According to PBE, the (311) surface of Cu (space group Fm-3m) (9.7 Å film) has a work function φ of 4.5 eV. In the lab, it shows a work function of 4.42 eV ((311) face).
According to HSE06, a (110)-oriented surface of B1 InN (8.2 Å thick film) has a work function φ of 4.6 eV.
According to PBE+D3(BJ), a two-dimensional (2D) nanosheet of Ti3SnSe8 (space group #164) (1 monolayer) has a work function φ of 5.3 eV.
At the PBEsol level, a (100)-oriented surface of Ti5NbN6 (space group #12) (9.0 Å thick film) shows a work function φ of 3.3 eV.
At the PBE level, a (0001)-oriented surface of 4H-Ag (space group #194) (11.7 Å thick film) shows a work function φ of 4.4 eV. In the lab, Ag (Fm-3m) shows a work function of 4.5 eV (approximate value).
According to PBEsol, a (101) film of BaMn2P2 (about 11 Å thick, with Sb for the outermost P) has a work function φ of 4.3 eV.
According to PBE, a (101)-oriented surface of L10 NiCu (8.0 Å thick film) has a work function φ of 5.0 eV.
At the revPBE level, a slab cut parallel to the (111) plane of Au (roughly 9 Å in thickness, outermost Au sites occupied by Fe) shows a work function φ of 4.8 eV.
At the WC level, a (0001)-oriented surface of InCu3O2 (space group #166) (9.7 Å thick film) shows a work function φ of 4.5 eV.
At the PBEsol level, a two-dimensional (2D) nanosheet of Si (remark: doubtful) shows a work function φ of 4.6 eV.
According to PBE, a (11-20)-oriented surface of InCu2Sb (space group #187) (10.5 Å thick film) has a work function φ of 4.4 eV.
According to LDA, the (11-20) surface of MoN (space group P63/mmc) (7.1 Å film) has a work function φ of 4.7 eV. In the lab, MoN (phase not stated) shows a work function of 5.33 eV (capacitor top electrode material).
At the LDA level, a (11-20)-oriented surface of CoFe (space group #166) (8.9 Å thick film) shows a work function φ of 3.8 eV.
At the PW91 level, a (100)-oriented surface of V2RuCoGe2 (space group #31) (9.4 Å thick film) shows a work function φ of 4.6 eV.
According to PBEsol, a (110)-oriented surface of W6Mo (space group #12) (8.6 Å thick film) has a work function φ of 4.6 eV.
At the PBE level, a (010)-oriented surface of Ni2GeSi (space group #26) (11.3 Å thick film) shows a work function φ of 4.1 eV.